First-principles data

hexagonal diamond tin (space group No. 194), (10-11) surface plane, 8.8 Å layer with hydrogen surface passivation | DFT-PBEsol | ionization energy 4.63 eV
Al5P3As2 (space group R3m) | HSEsol | calculated bandgap 1.87 eV
orthorhombic Sr<sub>3</sub>ZrHf<sub>2</sub>O<sub>9</sub> (space group No. 65) | MACE-MPA-0 (machine-learned potential) | cell volume per atom 14.4 Å^3/atom
tetragonal HfZrN<sub>2</sub> (space group No. 123), neutral zirconium vacancy defect, 32 atoms/cell | DFT-PBE | mean outward NN displacement Δr around the defect 0.042 Å | maximum atomic displacement in the host lattice 0.057 Å
trigonal Zn<sub>3</sub>S<sub>2</sub>Se (space group No. 156), neutral zinc vacancy defect (site 2 of 6), 36 atoms/cell | DFT-PBEsol | mean outward NN displacement Δr around the defect -0.046 Å | maximum atomic displacement in the host lattice 0.119 Å
K3Au3Sb2 (space group R-3m) | DFT-PBEsol (remark: doubtful) | static k value 19.7
rhombohedral Zn<sub>2</sub>SSe (space group No. 160) | DFT-PBEsol | enthalpy of formation -0.73 eV per atom
trigonal stannic oxide (space group No. 152) | DFT-PBE | cell volume per atom 18.4 Å^3/atom [measured: SnO2 (P42/mnm): volume = 11.91 Å³/atom (diffraction)]
TiCrO4 (space group Cmmm), (100) surface, 12.7 Å film | DFT-PBEsol | E<sub>surf</sub> 0.72 J m⁻²
rutile-type cobalt fluoride, (100) surface plane, 9.2 Å thin film | DFT-PBEsol | ionization energy 5.67 eV
cubic LiGa<sub>3</sub> (space group No. 221), (111) surface plane, 4.6 Å thin film | SCAN (remark: doubtful: it includes the strain energy of another functional's geometry) | E<sub>surf</sub> 0.57 J m⁻²
monoclinic NbWSi<sub>4</sub> (space group No. 12), (100) surface plane, 8.0 Å thin film | SevenNet-l3i5 (machine-learned potential) | E<sub>surf</sub> 1.59 J m⁻²